| crystal | symmetry | case | method | Debye temperature ΘD from the average sound velocity [K] | experiment |
|---|---|---|---|---|---|
| YScAg | I4mm | - | DFT-PBEsol | 246.0 | - |
| LiIrTe2 | R-3m | - | DFT-PBEsol | 191.8 | - |
| ordered MgS0.6Te0.4 | Imm2 | - | PET-MAD-S 1.6 (machine-learned potential) | 278.5 | - |
| Ga6ScAlO12 | R-3 | - | BEEF-vdW | 532.9 | - |
| Zr2TaSi6 | C222 | - | DFT-PBEsol | 582.1 | - |
| Zr2GaN | R-3m | - | DFT (LDA) | 459.5 | - |
| HfTaNbIr | F-43m | - | DFT-PBEsol | 305.4 | - |
| TiMo2Al9 | Fmmm | - | HISS | 670.6 | - |
| W3RhAl4 | Cmmm | - | DFT-PBEsol | 390.8 | - |
| LiLaTe2 | P-3m1 | - | DFT-PBEsol | 197.8 | - |
| CsCdBiBr6 | P312 | - | DFT (LDA) | 88.47 | - |
| WPtNi | I4mm | - | DFT-PBEsol | 369.4 | - |
| LaTaN2O | Pmc21 | - | DFT-PBEsol | 463.9 | - |
| Ta4Nb3 | P6/mmm | - | DFT-PBEsol | 249.2 | - |
| Zr2Fe2Al | Immm | - | HSE12 | 379.6 | - |
| ZrRuPdGa | I-4m2 | - | DFT-PBEsol | 347.5 | - |
| HfIrGe | P-6m2 | - | DFT-HSE06 | 331.9 | HfIrGe (Pnma): Debye temperature 301 K (polycrystal, calorimetric, T^3 term of low-temperature specific heat) |
| CsK2Br3 | Immm | - | SevenNet-l3i5 (machine-learned potential) | 120.8 | - |
| NiAuIn2 | P-3m1 | - | DFT-HSE06 | 190.9 | - |
| TiNbMoAl | P4mm | - | DFT-PBEsol | 438.6 | - |
| Na2RaSiS4 | I-42m | - | DFT-PBEsol | 236.7 | - |
| Cu2SiS3 | Imm2 | - | DFT-PBEsol | 392.2 | - |
| SrCaMgTeO6 | Cm | - | DFT-PBEsol | 504.9 | - |
| LaCuSb | P63/mmc | - | DFT-PBEsol | 288.9 | - |
| MgNi2Ga | P4/mmm | - | DFT-PBEsol | 376.3 | - |
| HfPtGa2 | Cmcm | - | MACE-MPA-0 (machine-learned potential) | 279.6 | - |
| PtPd2Li | P4/mmm | - | DFT-HSE06 | 277.7 | - |
| SrLi | P4/mmm | - | PET-OMAD-S (machine-learned potential) | 187.4 | - |
| Ag2ScBSe4 | I-4 | - | DFT-PBEsol | 171.5 | - |
| arsenopyrite (FeAsS) | - | under 1.5 GPa pressure | DFT-r2SCAN | 618.8 | - |
| MgAgVO4 | I-4 | - | DFT-PBEsol | 284.9 | - |
| V8Ni3Pd | C2/m | - | SevenNet-0 (machine-learned potential) | 295.7 | - |